Computed values

We ran GW (G0W0 from r2SCAN) on Al5C3N (P63/mmc) and found that its calculated E_gap is 2.66 eV. Experiment gives Al5C3N (alloy, P63/mmc) a band gap of 2.2 eV.